Task: estimate the PBEsol result for Ca₂PdO₄ (Cmmm) (remark: without LO-TO splitting).
Answer: ω_max(Γ) 530 cm⁻¹

Task: estimate the LDA result for hexagonal delafossite ScCuO₂ (at 7.5 GPa).
Answer: atomic volume 11.7 Å³/atom
In experiments on ScCuO2 (P63/mmc) at ambient pressure, the volume is 12.74 Å³/atom (290 K, diffraction).

Q: What does optPBE-vdW give for CuHg₂GaTe₃S (Cm)?
A: The atomic volume is 30.3 Å³/atom.

Task: estimate the r2SCAN-L result for HfRhNiSn (F4̄3m).
Answer: heat of formation -0.57 eV/atom

Q: What does AM05 give for BeZnB (F-43m)?
A: The K_0 is 143 GPa.

Task: estimate the r2SCAN result for HgZn₅S₄Te₂ (Cm).
Answer: atomic volume 23.4 Å³/atom

Q: What does HSE06 give for La2PdCu (Fm-3m)?
A: The K_0 is 61 GPa.

Task: estimate the HSE06 result for ordered Na₂.₅Li₀.₅Sb (P4/mmm).
Answer: calculated band gap E_g 1.07 eV

Q: What does PBEsol give for B₂NP (Pmn2₁) (at 9 GPa)?
A: The atomic volume is 8.2 Å³/atom.

Q: What does MACE-MPA-0 (machine-learned potential) give for In₄Al₂NAs₅ (Pm)?
A: The Voigt–Reuss–Hill shear modulus is 25.99 GPa, the Young's modulus (Voigt–Reuss–Hill average) is 68.77 GPa, the Hill-averaged Poisson ratio is 0.323, the empirically estimated Vickers hardness is 3.925 GPa, the longitudinal wave speed c_L in a polycrystal is 4.429 km s⁻¹ and the v_t (polycrystal) is 2.266 km s⁻¹.

Q: What does CHGNet 0.3.0 (machine-learned potential) give for Pd₄InGaAl₄ (C2/m) (uniaxial [001] strain of -1%) (remark: doubtful: it relaxed to a cell whose proportions differ from the given one's by over 8%)?
A: The elastic strain energy is 0.648 meV per atom and the σ (uniaxial, tension positive) is -0.086 GPa.

Q: What does GFN1-xTB (tight binding) give for ordered Sn₀.₂Ge₀.₇Si₀.₁ (Imm2)?
A: The atomic volume is 25.4 Å³/atom.

Task: estimate the PBEsol result for Hf₄TaNbC₆ (C2/m).
Answer: K_0 277 GPa

Task: estimate the PBEsol result for Sr2Fe2OS2H2 (I4/mmm).
Answer: heat of formation -0.97 eV/atom

Task: estimate the PBEsol result for InGa₂As₃ (C2/m) (using the InGa₂P₃ cell parameters).
Answer: DOS near E_F (about ±0.4 eV) 0.060 states/eV per atom

Task: estimate the PBEsol result for CaIr₂SiP (I4mm).
Answer: resistivity ρ at 300 K 17.3 μΩ-cm